Computed values

With GGA-PBEsol, we obtain for neutral antisite P on the Al sublattice (site 1 of 2) in Ga2Al4P3Sb3 (space group No. 115) (24-atom cell, from the pure elements) a formation energy E_f of 2.0 eV.

With WC, we obtain for As incorporated on the P sublattice (next to 4 Sc, 4 Ti and 1 Zr) in ScZrTi2P2 (space group No. 107) (1 in 10) an average DOS within approximately ±0.4 eV of the Fermi level of 0.748 states/eV per atom.

With r²SCAN, we obtain for Sc incorporated on the La sublattice in Sr2LaTaO6 (space group No. 14) (1 in 4) (remark: doubtful) a substitutional energy of -0.7 eV.

With BEEF-vdW, we obtain for HfZrTiSnS8 (space group No. 10) a mean atomic volume of 24 Å³ per atom.

Calculations on the (010) CoAl2Si2 surface (space group No. 12) (5.5 Å film) with GGA-PBEsol yield a WF of 4.8 eV.

With MACE-MPA-0 (machine-learned potential), we obtain for In3GaAl4Sb8 (space group Pm) a mean atomic volume of 32 Å³ per atom.

Calculations on the (110) RuRh2Co surface (space group No. 123) (5.6 Å film) with MACE-MPA-0 (machine-learned potential) yield a surface energy of 2.4 J/m^2.

Experiment gives undoped CdSnO3 (Pnma) a band gap of 3.0 eV (powder). With ωB97X, we obtain for Ga substituting for Sn in CdSnO3 (space group Pnma) (1 in 8) (remark: doubtful: the moment doesn't fit the electron count, so bands are partly filled on this k-mesh) a calculated largest eigenvalue gap in the neighborhood of the Fermi level of 3.147 eV, a calculated ε(lowest unoccupied) − ε(highest occupied) of 0.000 eV, a total spin moment m_s of the cell of 0.750 μ_B and a maximum atom-resolved spin moment of 0.162 μ_B.

Calculations on CaY2Pd (space group P4/mmm) with GGA-PBEsol yield a calculated VBM–CBM gap of 0.0 eV.

With HSE, we obtain for Ca3PBr3 (space group No. 221) a ΔH_f of -2.0 eV per atom.

With WC, we obtain for MgCd2Zn2O5 (space group Cm) a calculated largest eigenvalue gap in the neighborhood of the Fermi level of 0.459 eV and a calculated ε(lowest unoccupied) − ε(highest occupied) of 0.459 eV.

Calculations on Ta substituting for Nb in Nb2C (space group Pbcn) (1 in 16) with r2SCAN+SOC yield an average DOS within approximately ±0.4 eV of the Fermi level of 0.465 states/eV per atom.

With PET-OMat-S (machine-learned potential), we obtain for Mg10Ag12CdPb (space group C2/m) a ΔH_f of -0.2 eV per atom.

Calculations on Ta4Mn5NbNi2 (space group No. 12) with HSE yield a mean atomic volume of 13 Å³ per atom.

With r²SCAN, we obtain for Zr6RhAl2 (space group P-62m) an average DOS within approximately ±0.4 eV of the Fermi level of 0.959 states/eV per atom.

Calculations on Ba3SrPt2O9 (space group No. 164) with vdW-DF-cx yield an average DOS within approximately ±0.4 eV of the Fermi level of 0.639 states/eV per atom.